Simulation summary

crystal  symmetry  method  atomic volume [Å3/atom]  lab value
Tl4Ni7P6O24  #8  r2SCAN+U  12.2  volume = 12.13 Å³/atom (diffraction)